[GW (G0W0@PBEsol)] Y2Sc3InN6 [C2/m]: calculated bandgap energy = 1.56 eV
[AM05] ordered Mg0.25Zn0.75S [Pmm2], +3% biaxial strain in the (001) plane: calculated bandgap energy = 2.01 eV; vs observed: Mg0.25Zn0.75S (alloy, P63mc): band gap 3.95 eV (film, 300 K, optical transmission)
[HSE06@PBE] zinc-blende Si0.5Ge0.5: calculated bandgap energy = 1.09 eV; vs observed: Si0.5Ge0.5 (alloy, amorphous): optical gap 1.45 eV (film, hydrogenated a-Si,Ge:H, about 50 at.% Ge, glow discharge, Tauc plot)
[r²SCAN] GaIn3Te2S2 [P3m1], +0.75% biaxial strain in the (0001) plane: calculated bandgap energy = 0.77 eV
[PBEsol] W2Hf3Si3 [P63/mcm]: calculated bandgap energy = 0.00 eV
[PBE+U] ZrHfSr2O6 [I4/m]: calculated bandgap energy = 3.74 eV
[RPBE] perovskite barium tin oxide, +1% uniaxial strain along [001]: calculated bandgap energy = 0.20 eV; vs observed: unstrained BaSnO3 (perovskite, Pm-3m): band gap 3.1 eV
[LDA] SnAs2CSe5 [P3m1]: calculated bandgap energy = 0.00 eV
[PBEsol] Pt3IrSi4 [Pm], on the lattice of IrNi3Si4: calculated bandgap energy = 0.00 eV
[LDA] ordered Mg0.5Zn0.5O [R3m], -1.6% biaxial strain in the (0001) plane: calculated bandgap energy = 1.59 eV; vs observed: Mg0.5Zn0.5O (alloy): band gap 4.5 eV (film, metastable solid solution)
[PBEsol] hexagonal Na3Sb [P63/mmc]: calculated bandgap energy = 0.44 eV; vs observed: band gap 1.1 eV (hexagonal, n-type photocathode)
[LDA] 1T-SnSSe: calculated bandgap energy = 0.58 eV; vs observed: SnSSe (alloy, P-3m1): band gap 1.59 eV (nanostructure, diffuse reflectance)
[PBEsol] MoZrN2 [P-6m2], +2% biaxial strain in the (10-10) plane: calculated bandgap energy = 0.00 eV
[B3LYP] ordered Cd0.75Zn0.25Se [P-43m]: calculated bandgap energy = 1.81 eV
[HSE06] germanium monotelluride, two-dimensional crystal: calculated bandgap energy = 1.16 eV
[LDA] SnPtPdAu [F-43m]: calculated bandgap energy = 0.00 eV
[HSE06@PBE] ordered HgCl0.5I0.5 [I4mm], +3% uniaxial strain along [110]: calculated bandgap energy = 2.63 eV
[PBEsol] MoFeAs2 [Pmn21], -4.5% biaxial strain in the (100) plane: calculated bandgap energy = 0.00 eV
[PBE0] Al2Ga4SbAs5 [P3m1]: calculated bandgap energy = 1.23 eV
[vdW-DF-C09] potassium hexafluorobromate [R-3]: calculated bandgap energy = 3.55 eV
[HSE06] ZrSi5Ge6 [P3m1]: calculated bandgap energy = 0.50 eV
[HSEsol] InSc2N3 [P-3m1]: calculated bandgap energy = 2.09 eV
[PBE] ordered Zr0.25Ti0.75Si [P21/m]: calculated bandgap energy = 0.00 eV
[PBEsol+D3] 4H-silicon carbide, +1.5% biaxial strain in the (0001) plane: calculated bandgap energy = 2.06 eV; vs observed: unstrained SiC (4H, P63mc): band gap 3.26 eV (below 5 K)